Calculated properties

1. InAlBi2 (space group R-3m), (11-20) surface, 4.3 Å film: PET-OMat-S (machine-learned potential) specific surface energy 0.26 J/m2
2. zinc-blende cadmium(II) telluride(110) surface, slab thickness = 20.6 Å: RPBE IP 5.13 eV; vs experiment: ionisation energy 5.8 eV ((110) face)
3. monoclinic Ga₂AlAs₂Sb (space group Cm), neutral antisite As on the Al sublattice (site 1 of 2), simulation box of 36 atoms: PBE average displacement of first-nearest-neighbor atoms away from the defect site 0.118 Å, largest displacement of a host atom 0.172 Å
4. AlSc2N3 (space group I4/mmm), (001) surface, 13.1 Å film: r2SCAN theoretical minimum direct band gap 0.523 eV
5. rhombohedral Cs₄BaBr₆ (space group R3̄c): r2SCAN (remark: doubtful: it includes the strain energy of another functional's geometry) formation energy per atom -2.26 eV per atom
6. iridarsenite (iridium diarsenide) (space group P2₁/c), (010)-oriented surface, slab thickness = 12.2 Å: PBE (remark: doubtful: the gap is so narrow that the bands may be crossed or inverted) theoretical Eg 0.03 eV; vs experiment: bulk IrAs2 (P21/c): optical gap 1.0 eV (298 K, approximate)
7. Sc3InN4 (space group R-3m), (11-20) surface, 8.0 Å film: PBE0 conduction band minimum below the vacuum level 2.40 eV
8. orthorhombic TiMoSe₄ (space group Pmma): LDA N(E) within ~0.4 eV of EF 0.622 states/eV per atom
9. rhombohedral ScHgGaO₄ (space group R3m): LDA (remark: doubtful: it includes the strain energy of another functional's geometry) formation energy per atom -2.30 eV per atom
10. tetragonal ordered Ga₀.₂Al₀.₈P(100) surface (space group I4̄), slab thickness = 17.4 Å: PBE IP 5.58 eV
11. rhombohedral BiAs (bismuth arsenide) (space group R3m), (112̄0)-oriented surface, slab thickness = 16.7 Å: SCAN (remark: doubtful: the k-points may have missed a band edge, or a crossing of bands) IP 4.75 eV
12. hexagonal GaSe (gallium monoselenide) (space group P6₃/mmc), (112̄0)-oriented surface, slab thickness = 7.7 Å: PET-MAD-S 1.6 (machine-learned potential) specific surface energy -0.06 J/m2
13. MgSnO2 (space group P21/m): PBE atomic volume 17.0 Å³ per atom
14. cubic perovskite potassium trifluoromagnesate, neutral vacant Mg site, simulation box of 40 atoms: r2SCAN average displacement of first-nearest-neighbor atoms away from the defect site 0.078 Å, largest displacement of a host atom 0.091 Å
15. monoclinic TiNbSi₄(010) surface (space group P2₁/m), slab thickness = 7.1 Å: r2SCAN+rVV10 N(E) within ~0.2 eV of EF 0.376 states/eV per atom
16. alpha-GeTe (space group R3m), (11-20) surface, 4.2 Å film: HSE06@PBE theoretical Eg 0.95 eV; vs experiment: bulk GeTe (R3m): optical gap 0.8 eV (crystalline, approximate absorption edge, probably Burstein-shifted above the true gap)